compound; symmetry; system; method; V/N [Å³ per atom]; expt.
tetragonal V₄MnB₂Ge; I4/mcm; -; PBE; 11.2; -
WMoSi4; C2/m; -; BLYP; 14.4; -
orthorhombic NaCrF₃ (sodium chromium fluoride); Cmcm; -; PET-OMat-S (machine-learned potential); 12.8; -
monoclinic MoPAs; Cm; +2.4% uniaxial deformation along [100]; SevenNet-0 (machine-learned potential); 16.0; -
trigonal ScAlN₂ (scandium aluminum nitride); P3m1; -; revTPSS; 12.5; -
cubic PtNiSi (platinum nickel silicide); F4̄3m; pressurized to 10 GPa; LDA; 13.3; -
MgTe; P63mc; +1% uniaxial strain along [11-20]; PBEsol; 33.5; -
rhombohedral GaAlO₃ (gallium aluminum oxide); R3̄; -; SevenNet-l3i5 (machine-learned potential); 9.4; -
cubic BaTiO₃; -; biaxial ε_∥ = -0.8%, (001) plane; MACE-MPA-0 (machine-learned potential); 13.0; unstrained BaTiO3 (Pm-3m): volume 12.89 Å³/atom (diffraction)
monoclinic Ti₃V₃C₂N₄; C2/m; biaxial ε_∥ = -2.4%, (001) plane; PET-OMat-S (machine-learned potential); 9.1; -
rhombohedral MgZnO₂ (magnesium zinc oxide); R3m; biaxial ε_∥ = -1%, (101̄0) plane; PET-MAD-S 1.6 (machine-learned potential); 11.7; -
Mo6TlSe8; R-3; -; vdW-DF-cx; 21.8; -
PbMgSSe; R3m; at 2 GPa; r2SCAN+rVV10; 26.0; -
trigonal TiNb₂CN₂; P3m1; -1.2% uniaxial deformation along [112̄0]; SevenNet-l3i5 (machine-learned potential); 10.6; -
Si; Pm-3m; at 2.5 GPa; r2SCAN; 15.8; Si (Fd-3m) at ambient pressure: volume 20.02 Å³/atom (diffraction)
trigonal Mg₂ZnO₃ (magnesium zinc oxide); P3̄m1; -; PET-OMAD-S (machine-learned potential); 11.2; -
rhombohedral LaSbSc₂O₆; R32; pressurized to 12 GPa; PBEsol; 12.0; -
trigonal GeTi₃C₃Sn; P3m1; -; rVV10; 16.2; -
rhombohedral CdGeSTe; R3m; -; PBEsol; 22.9; -
rhombohedral Mn₂TeSe; R3̄m; -; PBEsol; 20.3; -
monoclinic Ta₂NbN₃ (tantalum niobium nitride); Cm; -; MACE-MPA-0 (machine-learned potential); 10.9; -
rhombohedral GeSi₇; R3; -; GFN1-xTB (tight binding); 20.5; -
orthorhombic CdSnO₃; -; +0.75% uniaxial deformation along [010]; PET-OMat-S+D3(BJ) (machine-learned potential); 12.5; -
rhombohedral ScAlO₃ (scandium aluminum oxide); R32; -; LDA; 9.8; ScAlO3 (Pnma): volume 9.30 Å³/atom (diffraction)